Computed values

We ran r2SCAN+D3(BJ)-ATM on monoclinic MgBe₂ZnSe₂S₂ [P2, no. 3] and found that its cell volume per atom is 18.8 A^3/atom. We ran r2SCAN meta-GGA on magnesite (magnesium carbonate) [R3̄c, no. 167] (at p = 5 GPa) (remark: without LO-TO splitting) and found that its top zone-centre optical mode is 1483 cm-1. When MgCO3 (R-3c) at ambient pressure is measured, the highest zone-centre phonon is 1446 cm⁻¹ (single crystal, Raman). When monoclinic BaNi₂Si₂ [C2/m, no. 12] is calculated with DFT (PBEsol) (remark: without LO-TO splitting), the top zone-centre optical mode is 406 cm-1. We ran r2SCAN+SOC on rhombohedral Pb₂Sn₂SeTe₃ [R3m, no. 160] ((0001) in-plane biaxial strain of -0.5%) and found that its energy difference ΔE with respect to the unstrained lattice is 0.327 meV per atom and its average of the two in-plane principal stresses (tension taken as positive) is -0.306 GPa. When Cd4Zn2SeS3Te2 [C2] is calculated with DFT-LDA (remark: doubtful: it includes the strain energy of another functional's geometry), the formation energy per atom is -0.54 eV atom⁻¹. We ran DFT-LDA on trigonal germanium diselenide [P3̄m1, no. 164] (remark: doubtful) and found that its electronic density of states near the Fermi level (within about 0.4 eV) is 0.353 states/eV per atom. We ran DFT (PBEsol) on rhombohedral CdInAsS [R3m, no. 160] (uniaxial strain ε = -1.5% along [0001]) and found that its energy difference ΔE with respect to the unstrained lattice is 1.727 meV per atom and its stress along the uniaxial loading direction (positive for tension) is -1.178 GPa. We ran DFT (PBEsol) on orthorhombic CaNiGa₂ [Cmcm, no. 63] (in the CaZnGa₂ lattice) and found that its electron-phonon coupling constant λ is 0.572 and its electron mean free path (EMFP) at 300 K is 4.742 nm.